First-principles data

crystal & symmetry & theory & remark & formation enthalpy [eV per atom] & experimental value \\
\hline
Ga3AlO6 & Cm & LAK & doubtful: it includes the strain energy of another functional's geometry & -2.48 & - \\
orthorhombic sodium metagermanate (Na$_2$GeO$_3$) & Cmc2$_1$ & AM05 & - & -1.76 & - \\
rhombohedral Hf$_2$N$_2$ClBr & R3m & MACE-MPA-0+D3(BJ) (machine-learned potential) & - & -2.01 & - \\
monoclinic AlInSc$_4$BN$_7$ & Cm & SCAN & doubtful: it includes the strain energy of another functional's geometry & -1.30 & - \\
C49 TiSi2 & Cmcm & DFT (LDA) & - & -0.64 & TiSi2 (Fddd): formation enthalpy = -160 kJ/mol (mass spectrometry) \\
hexagonal Sn$_2$InAlSr$_2$ & P6$_3$mc & LAK & doubtful: it includes the strain energy of another functional's geometry & -0.44 & - \\
K2NiF4-type barium orthoplumbate & - & DFT (LDA) & doubtful: it includes the strain energy of another functional's geometry & -2.40 & - \\
monoclinic ordered GaP$_{0.8}$As$_{0.2}$ & Cm & DFT-PBEsol & - & -0.39 & - \\